Simulation summary

## ScMg2Ag3 (P4/mmm, No. 123)
r²SCAN results
interband ε2 (0.5 eV): 97
interband ε2 (0.75 eV): 41
interband ε2 (1 eV): 20
interband ε2 (1.25 eV): 13
interband ε2 (1.5 eV): 11
interband ε2 (2 eV): 11

## C16H18N4Na2O12V2 (P-1, No. 2)
r2SCAN+rVV10 results
mean Bader charge (Na): 0.89 e
mean Bader charge (V): 2.24 e
mean Bader charge (C): 0.32 e
mean Bader charge (O): -1.14 e
mean Bader charge (N): -0.89 e
mean Bader charge (H): 0.32 e

## SrCa3Au (Cm, No. 8)
r²SCAN results
elastic constant (C46): 0.0 GPa

## Sr2Ir2Zn3 (C2/m)
r²SCAN results
absorption of a small sphere in water (400 to 700 nm): 23 μm²/μm³
absorption of a small sphere in water (700 to 1350 nm): 6.3 μm²/μm³

## Nb2As (Pnma)
r²SCAN results
mean Bader basin volume (Nb): 15.9 Å³
mean Bader basin volume (As): 19.3 Å³

## BaCu5AgP2 (P4/mmm)
r²SCAN results
mean Bader basin volume (Ba): 26.1 Å³
mean Bader basin volume (Cu): 12.7 Å³
mean Bader basin volume (Ag): 17.0 Å³
mean Bader basin volume (P): 22.1 Å³

## CaCuSi2 (Cmcm)
r²SCAN results
colour CIELAB (L*): 73
colour CIELAB (a*): 2
colour CIELAB (b*): -1
colour CIELAB (C*): 2

## LaPd6Sb3 (P1, No. 1)
r²SCAN results
nearest neighbours (Pd–Sb): 2.60 Å
nearest neighbours (La–Pd): 3.04 Å

## CsAgZrTe3 (P21/m, No. 11)
r2SCAN+rVV10 results
electrons per atom (filled shells, Te 5s): 1.8
band centre from the valence band top (filled shells, Te 5s): -11.16 eV
electrons per atom (filled shells, Te 5p): 4.7
band centre from the valence band top (filled shells, Te 5p): -2.53 eV

## Sr4RhPd (C2/c, No. 15)
r²SCAN results
resistivity times mean free path along worst axis: 49.5 ×10⁻¹⁶ Ω m²

## Ti2NiPd9 (P4/mmm)
r²SCAN results
remark: metallic, and in good metals electrons carry most of the heat
bulk over shear modulus: 2.55
longitudinal sound speed: 5.17 km/s
transverse sound speed: 2.62 km/s
mean sound speed: 2.94 km/s
Debye temperature: 358 K
minimum lattice thermal conductivity: 0.97 W/(m K)

## PdAu2F8 (C2/m, No. 12)
r2SCAN+rVV10 results
volume: 14.2 Å³ per atom
measured: PdAu2F8 (P21/c): volume = 14.45 Å³/atom (diffraction)

## La2MnN3 (P1, No. 1)
HSE results
computed band gap: 0.00 eV

## BiWO2 (R-3m)
r2SCAN+U results
electrons per atom (filled shells, Bi 6s): 1.9
band centre from the Fermi level (filled shells, Bi 6s): -10.94 eV
electrons per atom (filled shells, Bi 6p): 2.4
band centre from the Fermi level (filled shells, Bi 6p): -3.52 eV
electrons per atom (filled shells, W 5d): 3.9
band centre from the Fermi level (filled shells, W 5d): -3.41 eV

## CsLiIn2Cl8 (R-3, No. 148)
r2SCAN with spin–orbit coupling results
r2SCAN gap with the coupling: 4.12 eV

## Ba2CuZn4Ga3 (P-4m2, No. 115)
r²SCAN results
width of hyperbolic range: 0.00 eV
mean interband ε2 from 800 to 2500 nm: 35

## MgNiGe (Pnma, No. 62)
r²SCAN results
absorption of a small sphere in water (400 to 700 nm): 20 μm²/μm³
absorption of a small sphere in water (700 to 1350 nm): 4.9 μm²/μm³

## CuMnFeTe4 (P4122)
r²SCAN results
electrons per atom (filled shells, Te 5s): 1.9
band centre from the Fermi level (filled shells, Te 5s): -11.50 eV
electrons per atom (filled shells, Te 5p): 4.5
band centre from the Fermi level (filled shells, Te 5p): -3.13 eV

## YCuSi (P63/mmc, No. 194)
r²SCAN results
width of hyperbolic range: 0.18 eV
mean interband ε2 from 800 to 2500 nm: 31

## Ta4Nb4Mo (I4/mmm, No. 139)
r²SCAN results
volume: 17.7 Å³ per atom

## C8H6Cl2HgN4 (P2/c, No. 13)
HSE results
computed least direct gap: 3.92 eV
computed band gap with spin-orbit coupling: 3.70 eV
computed least direct gap with spin-orbit coupling: 3.88 eV

## Ag2HgGeSe2S2 (C2, No. 5)
GW (G₀W₀@r2SCAN) results
computed least direct gap: 1.07 eV
quasiparticle weight at valence top: 0.73
quasiparticle weight at conduction bottom: 0.76
computed band gap with spin-orbit coupling: 1.05 eV
computed least direct gap with spin-orbit coupling: 1.05 eV

## Sr3Al2Ge3 (Cmcm, No. 63)
r²SCAN results
reflectance (450 nm): 51 %
reflectance (550 nm): 47 %
reflectance (633 nm): 43 %
reflectance (650 nm): 43 %

## Y2IrGeSi (C2/m, No. 12)
r²SCAN results
resistivity times mean free path along worst axis: 39.3 ×10⁻¹⁶ Ω m²
spin polarisation of current: 24 %

## BiMgPuO6 (P-31c, No. 163)
r²SCAN results
distance to the next valence band of its spin: 0.00 eV

## Fe2WO6 (Pbcn, No. 60)
r2SCAN+U shifted to the HSE06 gap results
onset of direct absorption at 1 per μm: 3.03 eV
computed onset above band gap: 0.14 eV
onset of direct absorption at 10 per μm: 3.53 eV
direct absorption at 589 nm: 0.00 per μm
efficiency of an ideal solar cell 0.5 μm thick by direct absorption: 4.3 %

## BaSnOS (Pbcm)
r2SCAN+rVV10 results
energy above hull: 65 meV/atom
cohesive energy: 4.82 eV/atom
density: 4.88 g/cm³
formation energy with spin-orbit coupling: -1.915 eV/atom

## Rb5Pu3O12 (P-62m, No. 189)
r2SCAN+U results
electrons per atom (filled shells, Rb 4p): 5.9
band centre from the Fermi level (filled shells, Rb 4p): -10.33 eV
electrons per atom (filled shells, Pu 6d): 1.6
band centre from the Fermi level (filled shells, Pu 6d): -4.23 eV
electrons per atom (filled shells, Pu 5f): 4.7
band centre from the Fermi level (filled shells, Pu 5f): -2.84 eV

## Sr3LaMg4 (P4/mmm)
r²SCAN results
elastic constant (C11): 32.3 GPa
elastic constant (C12): 19.7 GPa
elastic constant (C13): 17.6 GPa
elastic constant (C33): 31.3 GPa
elastic constant (C44): 21.8 GPa
elastic constant (C66): 24.7 GPa

## Sr2LuPaO6 (P21/c, No. 14)
r2SCAN shifted to the HSE06 gap results
refractive index at 589 nm (at 46° from c): 1.92
refractive index at 589 nm (along b): 1.93
refractive index at 589 nm (at 11° from a): 1.94

## Ag5Au6 (C2/m, No. 12)
r²SCAN results
plasma frequency: 6.61 eV
rms Fermi velocity: 10.7 ×10⁵ m/s
resistivity times mean free path: 12.5 ×10⁻¹⁶ Ω m²
lowest plasma frequency: 5.87 eV
highest plasma frequency: 7.30 eV
resistivity times mean free path along best axis: 10.3 ×10⁻¹⁶ Ω m²

## Y2PdGe (Amm2, No. 38)
r²SCAN results
shear modulus: 39.6 GPa
Young's modulus: 103 GPa
Poisson ratio: 0.30
density: 6.48 g/cm³
hydrostatic bulk modulus: 86.3 GPa
universal anisotropy index: 0.71